{"compound": "Al2Ga4O9", "space_group": "P-3c1, No. 165", "method": "DFT-HSE06", "cell volume per atom [A^3/atom]": 9.2}
{"compound": "orthorhombic ZnSiN2", "space_group": "Pna21", "method": "G0W0 with spin-orbit coupling", "calculated E_g [eV]": 5.23}
{"compound": "Bi2HfO4S", "space_group": "P4/mmm, No. 123", "method": "r²SCAN+rVV10", "compression modulus [GPa]": 135}
{"compound": "LiIr2SnGe2", "space_group": "P63/mmc", "method": "DFT-PBEsol", "magnetic moment per atom [μB/atom]": 0.00}
{"compound": "LaO6SbSi", "space_group": "P-31c, No. 163", "method": "r²SCAN, Reuss's bound at 300 K", "r2SCAN Reuss-averaged bulk modulus at 300 K [GPa]": 156.0}
{"compound": "IrSr3 (0 4 1) surface", "space_group": "Cmcm, No. 63", "method": "r²SCAN+rVV10", "surface energy σ [J m-2]": 0.44}
{"compound": "Al2AsGa2Sb3 (3 0 -1) surface", "space_group": "C2, No. 5", "method": "DFT-r2SCAN", "surface energy σ [J m-2]": 0.64}
{"compound": "GaO4V", "space_group": "P-1, No. 2", "method": "r²SCAN+U", "magnetic moment per atom [μB/atom]": 0.00}
{"compound": "NaPb4LaSe6", "space_group": "I41/amd", "system": "temperature: 600, bands: hse06, carriers: holes, doping: 19", "method": "strained cells' levels (r²SCAN, without spin-orbit coupling)", "deformation potential E_def of the valence band [eV]": 2.2}
{"compound": "La3N5Ru (1 0 0) surface", "space_group": "P4/ncc, No. 130", "method": "r²SCAN+rVV10", "vacuum work function [eV]": 1.50}
{"compound": "CeGeO8Zr2", "space_group": "I-42m, No. 121", "method": "DFT-r2SCAN", "ion-clamped dielectric constant (r²SCAN)": 5.39}
{"compound": "ScV2MoC3H", "space_group": "R3m, No. 160", "method": "linear response in PBEsol", "dimensionless e-ph coupling constant": 0.69}
{"compound": "AlBe2CuO4", "space_group": "P-3m1, No. 164", "system": "temperature: 300", "method": "Boltzmann equation in r²SCAN", "direction-averaged lattice contribution to the thermal conductivity at 300 K from Boltzmann transport theory at the r2SCAN level [W/m-K]": 88.41, "lattice thermal conductivity along the least conductive direction at 300 K (BTE, r2SCAN) [W/m-K]": 56.56, "ratio of largest to smallest principal lattice thermal conductivity at 300 K from the phonon Boltzmann equation at the r²SCAN level": 1.84, "r2SCAN Boltzmann-equation mean phonon linewidth relative to frequency at 300 K [%]": 0.47, "coherence fraction κ_C/(κ_P + κ_C) at 300 K from r2SCAN BTE calculations [%]": 0.43}
{"compound": "FeP4", "space_group": "C2221, No. 20", "experiment": "volume 14.13 Å³/atom (diffraction)", "method": "DFT-r2SCAN", "cell volume per atom [A^3/atom]": 14.1}
{"compound": "Gd2O2Sb", "space_group": "Cmce, No. 64", "system": "temperature: 300", "method": "Boltzmann equation in the hybrid HSE06", "remark": "without scattering by spins", "orientationally averaged κ_ph at T = 300 K from the BTE with HSE06 force constants [W/m-K]": 4.07, "HSE06 lattice thermal conductivity along the least conductive direction at 300 K [W/m-K]": 2.02, "HSE06 anisotropy ratio (max/min) of the lattice thermal conductivity at 300 K": 2.6}
{"compound": "AsNaSnZn", "space_group": "P212121, No. 19", "method": "DFT-r2SCAN", "magnetic moment per atom [μB/atom]": 0.00}
{"compound": "γ-O3W", "experiment": "electronic permittivity 5 (300 K)", "method": "DFT-r2SCAN", "high-frequency dielectric constant ε_∞": 5.30, "lowest zone-center optical phonon frequency [cm⁻¹]": 40, "max. Gamma-point phonon frequency (incl. LO/TO splitting) [cm⁻¹]": 1076, "average frequency ω_avg of the polar lattice vibrations [cm⁻¹]": 116}
{"compound": "Se8S", "space_group": "C2", "method": "TASK", "calculated E_g,dir^TASK − E_g,fund^TASK [eV]": 0.17}
{"compound": "AlITe", "space_group": "Pbca, No. 61", "method": "HSE06+D3", "remark": "relaxed again to a c axis 15% shorter than its try's", "highest Γ-point phonon frequency without LO–TO splitting (HSE06) [cm⁻¹]": 386, "HSE06 IR intensity ratio I_max/ΣI [%]": 33, "integrated molar absorption coefficient of the strongest IR line at the HSE06 level [km/mol per formula unit]": 220, "HSE06 total integrated infrared absorption intensity per unit volume [km/mol per Å³]": 6.69, "frequency ω of the mode with the highest IR intensity at the HSE06 level [cm⁻¹]": 308}
{"compound": "Mo3O12Sc2", "space_group": "Pbcn, No. 60", "method": "DFT-r2SCAN", "formation enthalpy [eV/atom]": -2.67}
{"compound": "CuGa12Y4", "space_group": "Im-3m, No. 229", "method": "DFT-r2SCAN", "plasma frequency anisotropy ω_p,mid/ω_p,max along the principal axes": 1, "solar absorptance of a flat surface [%]": 29, "daylight transmittance at a film thickness of 10 nm [%]": 13, "plasmonic quality factor −ε_1/ε_2 at 633 nm": 0.48, "reflectance at 633 nm [%]": 71, "polarization-dependent reflectance difference (633 nm) [points]": 0}
{"compound": "Ni3CoO7", "space_group": "P-1", "method": "DFT-r2SCAN", "cell volume per atom [A^3/atom]": 8.8}
{"compound": "FFeO", "space_group": "P-6m2, No. 187", "method": "r²SCAN+U", "cell volume per atom [A^3/atom]": 12.3}
{"compound": "CdGaPS", "space_group": "R3m, No. 160", "method": "r²SCANh", "formation enthalpy [eV/atom]": -0.66}